First-principles data

LuCoH3 [Cmcm]
functional: r2SCAN
mean atomic volume: 8.6 Å3/atom

LiCuCoF6 [Pc]
functional: r2SCAN
mean atomic volume: 10.6 Å3/atom

H2O [I4_1/amd], no spin
functional: r²SCAN+rVV10
mean atomic volume: 6.1 Å3/atom
observed: H2O (I41/amd): volume = 6.20 Å³/atom (diffraction)

matlockite-type NdOCl
functional: PBE
mean atomic volume: 19.0 Å3/atom
observed: volume = 18.25 Å³/atom (diffraction)

RbMgMnSb2 [I-4m2]
functional: r2SCAN
mean atomic volume: 31.2 Å3/atom

Hf3Te2S2Br4 [P2/m]
functional: r²SCAN+rVV10
mean atomic volume: 28.9 Å3/atom

LaMnSiN3 [Cm]
functional: r2SCAN
mean atomic volume: 13.2 Å3/atom

CrF4 [Cc]
functional: r²SCAN+U
mean atomic volume: 18.3 Å3/atom
observed: CrF4 (C2/c): volume = 12.42 Å³/atom (diffraction)

Mg4MnTe4S [I-4]
functional: r²SCAN+rVV10
mean atomic volume: 30.5 Å3/atom

UTaB4 [P6/mmm]
functional: r2SCAN
mean atomic volume: 10.1 Å3/atom

(C4H8O2)(Br2)2 [P-1]
functional: r²SCAN+D4
mean atomic volume: 17.3 Å3/atom

NiCu2 [Immm]
functional: r2SCAN
mean atomic volume: 11.0 Å3/atom